| compound | symmetry | system | functional | remark | result | experimental value |
|---|---|---|---|---|---|---|
| Fe2CoNi | #123 | - | MACE-MPA-0 (machine-learned potential) | without LO-TO splitting | highest zone-center phonon 248 cm-1 | - |
| HfZrCN | #31 | neutral Zr-on-Hf antisite (Zr_Hf), 32-atom supercell, referenced to the pure elements | GGA-PBE | - | formation energy 0.0 eV | - |
| ordered AgBr0.5I0.5(100) slab | #12 | 12.8 Å slab | GGA-PBE | doubtful: the cells may differ in a second way, such as a distortion that only some of them made, so their differences needn't come from the stated change | mean distance to the nearest neighbour 2.743 Å; distance between the film's outermost nuclei 12.00 Å; shortest distance between two atoms 2.596 Å | - |
| ordered TiS0.25Se1.75 | #6 | - | GFN1-xTB (tight binding) | - | density of states within about 0.4 eV of the Fermi level 0.841 states/eV per atom | - |
| Y2Sc3N5 | Immm | (010) surface, 9.3 Å film | GGA-PBEsol | - | work function 3.1 eV | - |
| NaAgO(110) slab | #139 | 13.2 Å slab | MACE-MPA-0+D3(BJ) (machine-learned potential) | - | surface energy 0.6 J/m2 | - |
| CdAl2S4 | #5 | - | r²SCAN | - | volume 23 Å³/atom | CdAl2S4 (I-4): volume 22.82 Å³/atom (diffraction) |
| GeSb2Te4 | R3m | - | MACE-MPA-0 (machine-learned potential) | doubtful: it includes the strain energy of another functional's geometry | formation energy -0.1 eV/atom | GeSb2Te4 (layered tetradymite-like, R-3m): formation enthalpy -79.14 kJ/mol (298 K, silver-saturated, extrapolated from 455-505 K, EMF of galvanic cells) |
| LiPd2Cu | Fm-3m | - | r²SCAN | doubtful | density of states within about 0.2 eV of the Fermi level 0.372 states/eV per atom; mean Fermi velocity 3.207 10⁵ m/s | - |
| 3R graphite (C) | - | - | r²SCAN+rVV10 | - | volume 9 Å³/atom | volume 8.74 Å³/atom (diffraction) |
| Li2CuAgGa4S8 | Amm2 | - | LDA | doubtful | hole mass (harmonic mean over directions) 0.626 m_e | - |
| MgZnO2 | P-4m2 | neutral Zn vacancy, 32-atom cell | GGA-PBEsol | - | net spin moment of the cell 2 μB; largest spin moment on one atom 0.263 μB | - |
| M'-YTaO4(010) slab | - | 16.3 Å slab | HSE06@PBE | - | theoretical band gap 6.0 eV | bulk YTaO4 (P2/c): band gap 5.1 eV (powder, absorption edge and luminescence excitation) |
| Ga3As2Sb | Cm | neutral Sb-on-Ga antisite (next to 2 As and 2 Sb), 30-atom cell, from the pure elements | GGA-PBE | - | formation energy 2.0 eV | - |
| Sc3Al2N5 | R-3m | neutral Al vacancy, 40-atom cell | RPBE | doubtful: the moment doesn't fit the electron count, so bands are partly filled on this k-mesh | net spin moment of the cell 1.396 μB; largest spin moment on one atom 0.162 μB | - |
| SrTiSi2 | Pmc21 | neutral Si vacancy (4-fold site), 32-atom cell, from the pure elements | PET-OMat-S (machine-learned potential) | - | formation energy 1.1 eV | - |
| TiC | #166 | neutral C-site vacancy (V_C), +3% biaxial (111) strain, 32-atom supercell, C-rich conditions | vdW-DF | doubtful: it includes the strain energy of another functional's geometry | formation energy 1.1 eV | - |
| HfWO5 | #26 | P atom occupying an O lattice site (P_O) (site 1 of 5), doped with 5% phosphorus | GGA-PBEsol | - | lattice constant a 3.700 Å; lattice constant b 5.862 Å; lattice constant c 11.96 Å; mean distance from the doped site to its 2 nearest neighbours 2.449 Å; change in volume per atom -3.580 % | - |
| chalcopyrite ZnGeP2(110) slab | #122 | 5.8 Å slab | HSE | - | ionization potential 5.9 eV | - |
| InAl2(10-10) slab | #164 | 8.0 Å slab | GGA-PBE | - | mean distance to the nearest neighbour 2.797 Å; distance between the film's outermost nuclei 6.486 Å; shortest distance between two atoms 2.644 Å | - |
| ordered Pd3Zn0.5Hg0.5 | #187 | - | LDA | doubtful | density of states within about 0.4 eV of the Fermi level 0.813 states/eV per atom | - |
| CoFe | R-3m | (11-20) surface, 5.1 Å film | GGA-PBE | - | mean distance to the nearest neighbour 2.424 Å; distance between the film's outermost nuclei 3.776 Å; shortest distance between two atoms 2.406 Å | - |
| beta-Ga2Se3 | Cc | (010) surface, 18.0 Å film | GGA-PBE | - | surface energy 0.3 J/m2 | - |
| ordered Ge0.5Si0.5O2(110) slab | #20 | 5.1 Å slab | PBE+D3 | - | theoretical smallest direct gap 4.129 eV | - |